DFT results

NH4Cl (P-43m) by vdW-DF-cx -> lattice parameter a 3.808 angstrom
In4(P2S6)3 (P21/c) by LAK -> lattice parameter a 7.021 angstrom, lattice parameter b 10.692 angstrom, lattice parameter c 18.567 angstrom, lattice angle β 107.50 °
TlAsS2 (P21/c) by HSE06+D3 -> lattice parameter a 6.037 angstrom, lattice parameter b 11.168 angstrom, lattice parameter c 12.114 angstrom, lattice angle β 104.44 °
cubic CsSnCl3 (Pm-3m) by DFT-r2SCAN -> lattice parameter a 5.565 angstrom; vs observed: a = 5.504 Å (diffraction)